With TASK, we obtain for Ti2SnS3Se3 (space group P3m1) (using the Hf2SnS3Se3 cell parameters) a calculated minimum direct energy gap of 0.429 eV. Calculations on the lanthanum molybdenum nitride LaMoN3 (space group Ama2) with GW (G0W0@r2SCAN) yield a calculated minimum direct energy gap of 1.869 eV and a median photon energy hν for optical transitions of 5.911 eV. Calculations on Ag2ZnSiS4 (space group Pc) (+1.5% uniaxial strain along [001], other dimensions held) with hybrid DFT (HSE06) yield a calculated minimum direct energy gap of 3.030 eV, a hole effective mass (harmonic mean over directions) of 0.887 m₀, a strain energy E_s of 1.139 meV atom⁻¹ and an axial stress under uniaxial loading (tensile positive) of 1.303 GPa. In experiments on unstrained Ag2ZnSiS4 (Pc), the optical gap is 3.28 eV. Calculations on CBrN (space group I4mm) (under an applied pressure of 4 GPa) with HSE06+D3 yield a calculated minimum direct energy gap of 5.369 eV. With DFT (r2SCAN), we obtain for cubic antiperovskite Ca3GeO (space group Pm-3m) a calculated minimum direct energy gap of 0.245 eV. When Ca3GeO (Imma) is measured, the optical gap is 0.8 eV (from a Tauc plot for a direct gap, at room temperature, by diffuse reflectance, on a pressed powder). With r2SCAN+D3(BJ), we obtain for In2Te3 (space group Cmc21) (+0.5% biaxial strain in the (001) plane) a calculated minimum direct energy gap of 0.682 eV. Experiment gives unstrained In2Te3 (F-43m) a smallest direct gap of 1.14 eV (298 K). Calculations on the calcium zirconium oxide CaZrO3 (space group Amm2) (using the PbZrO3 cell parameters) with M05-2X yield a calculated minimum direct energy gap of 8.540 eV and a median photon energy hν for optical transitions of 12.77 eV. Calculations on SiSn (space group I-4) (+0.8% biaxial strain in the (001) plane) with hybrid DFT (HSE06) yield a calculated minimum direct energy gap of 1.405 eV, a strain energy E_s of 1.240 meV atom⁻¹ and a direction-averaged in-plane stress σ_ip (positive for tension) of 0.909 GPa.